DFT results

Formula	Symmetry	System	Method	Remark	Result	measured
Cs2ZnCdCl3Br3	P3m1	-	DFT-PBEsol	doubtful: it includes the strain energy of another functional's geometry	formation enthalpy -1.5 eV/atom	-
InS	R3m	sheet, 1 layer	HSE06@PBE	-	EA 4.3 eV	-
AgAl3	Pm-3m	-	DFT-PBE	-	mean atomic volume 17 Å^3/atom	-
SiGe3	Imm2	(010) surface, 19.6 Å film, hydrogen-capped	DFT-PBEsol	-	EA 4.0 eV	-
CGe3Si12	I-4m2	-	DFT-PBEsol	-	formation enthalpy 0.1 eV/atom	-
ordered Ta0.5Nb0.5C	P-6m2	-	DFT-r2SCAN	-	mean density of states in a window of roughly ±0.2 eV centred on EF 0.753 states/eV per atom; mean Fermi velocity ⟨vF⟩ 3.576 10⁵ m/s	-
ordered Ga0.25Al0.75N	Pm	-	DFT-PBE	-	calculated largest spacing between adjacent energy levels near the Fermi level 3.601 eV; calculated electronic gap between occupied and empty levels 3.601 eV	Ga0.25Al0.75N (alloy, wurtzite, P63mc): band gap 5.25 eV (film, 300 K, deep-UV photoluminescence)
Ga4In4S3Se5	Pm	-	DFT (LDA)	-	average electron effective mass 0.10 m_0	-
As2Ba2Cd (100) surface	Cmc21	9.1 Å film	DFT-PBEsol	-	IP 3.5 eV	-
Al3PAs2	I-4m2	(100) surface, 7.9 Å film	DFT-PBEsol	-	EA 4.5 eV	-
ordered Mg0.5Hg0.5S	R3m	neutral Mg-on-Hg antisite, 28-atom cell, from the pure elements	PET-OMat-S (machine-learned potential)	-	E_form -2.6 eV	-
B2FeNi (010) surface	Pmn21	10.2 Å film	revPBE	doubtful	mean density of states in a window of roughly ±0.2 eV centred on EF 0.633 states/eV per atom	-
Al4TaTi (010) surface	Amm2	3.9 Å film	DFT-PBEsol	-	surface energy 2.0 J/m²	-
PtSSe	P21/m	two-dimensional crystal, 1 layer	r2SCAN+D3(BJ)	-	mean nearest-neighbour (NN) spacing 2.424 angstrom; vertical distance between the top and bottom atoms 2.666 angstrom; a 3.603 angstrom; unit-cell parameter b 6.245 angstrom	-
rh-indium sesquioxide	-	Zn replacing In, 1 in 12	DFT-PBEsol	-	total spin moment per cell 1 Bohr magnetons; max. atomic spin moment ms 0.125 Bohr magnetons	-
Cu2O	Pn-3m	-	MACE-MPA-0 (machine-learned potential)	-	mean atomic volume 13 Å^3/atom	volume 12.97 Å³/atom (diffraction)
BaSrO2	P4/mmm	(110) surface, 10.9 Å film	PBE+D4	doubtful: it includes the strain energy of another functional's geometry	surface energy 0.5 J/m²	-
Al5N6Sc	Cm	neutral N vacancy (site 2 of 6), 36-atom cell, from the pure elements	DFT-r2SCAN	doubtful: it includes the strain energy of another functional's geometry	E_form 4.7 eV	-
TaWSe4	-	neutral W vacancy in a sheet, 36-atom cell	vdW-DF	-	mean density of states in a window of roughly ±0.4 eV centred on EF 0.493 states/eV per atom	-
ordered In0.5Ga0.5Se	P3m1	two-dimensional crystal, 2 layers	PBE+D3(BJ)	-	cleavage energy Ecl 0.3 J/m²	-
CoO2Pt (11-20) surface	R-3m	4.3 Å film	DFT-PBE	-	mean density of states in a window of roughly ±0.2 eV centred on EF 0.901 states/eV per atom	-
AlN3Sc2 (10-10) surface	P-3m1	13.4 Å film	MS2	-	IP 4.0 eV	-
yttrium orthovanadate	I41/amd	-	optB86b-vdW	-	calculated direct band gap 2.945 eV	band gap 3.5 eV (host of activated phosphor)
MoNW (110) surface	P2/m	4.9 Å film	DFT-r2SCAN	-	calculated energy band gap 0.0 eV	-
AlCCrNb (11-20) surface	P-6m2	4.5 Å film	DFT-PBEsol	-	surface energy 2.7 J/m²	-
ordered Zn0.25Cd0.75O	P-43m	-	DFT-PBE	-	mean atomic volume 16 Å^3/atom	-
C5NbTa2Ti2	Cm	neutral Ti-on-Ta antisite (site 1 of 2), 30-atom cell	DFT-PBE	-	mean density of states in a window of roughly ±0.4 eV centred on EF 0.309 states/eV per atom	-
S2Se3Te3Ti4	P3m1	Br replacing Te (site 3 of 3), 1 in 9	DFT (LDA)	doubtful: it includes the strain energy of another functional's geometry	substitution energy E_sub -1.5 eV	-
Sn2V (010) surface	Fddd	9.5 Å film	DFT-r2SCAN	-	WF 4.1 eV	-
rock-salt hafnium mononitride	Fm-3m	-	DFT-r2SCAN	-	mean density of states in a window of roughly ±0.4 eV centred on EF 0.272 states/eV per atom	-
cuprous sulfate	Fddd	two-dimensional crystal, 2 layers	rVV10	-	EA 3.9 eV	-
CrO3	Ama2	-	PBE+D3(BJ)	-	a 5.749 angstrom; unit-cell parameter b 8.478 angstrom; lattice constant c 4.782 angstrom; ρ_calc 2.849 g/cm³; mean nearest-neighbour (NN) spacing 1.626 angstrom; mean Cr–neighbor distance (4 nearest neighbors) 1.670 angstrom	a = 5.74 Å (oC16, on the paper's own axes), density 2.82 g/cm³ (single crystal, X-ray density, X-ray diffraction)